alpha-Sr3P2O8 in #166, +0.8% biaxial strain in the (0001) plane by mBJ => theoretical E_gap 7.6 eV
cubic potassium niobate by PBE => theoretical E_gap 1.5 eV
cubic germanium telluride by GW (G0W0 from LDA) => theoretical E_gap 0.3 eV [measured: GeTe (amorphous): optical gap 0.5 eV (300 K, photon energy where absorption coefficient is 100 cm-1, optical absorption)]
SiGe in Pnma, +3% uniaxial strain along [010] by PBE => theoretical E_gap 0.0 eV [measured: Si0.5Ge0.5 (alloy, amorphous): optical gap 1.43 eV (film, hydrogenated a-Si,Ge:H, about 50 at.% Ge, magnetron sputtered, Tauc plot)]
rhombohedral BaTiO3 in R3m by HSE03 => theoretical E_gap 3.8 eV [measured: BaTiO3 (P4mm): band gap 3.2 eV]
FeCoPt2B4 in Pm, -0.8% biaxial strain in the (100) plane by PBE => theoretical E_gap 0.0 eV
ZrMoS4 in P-6m2 by BLYP => theoretical E_gap 0.0 eV
Ga4Ag3Ba in #123 by LDA => theoretical E_gap 0.0 eV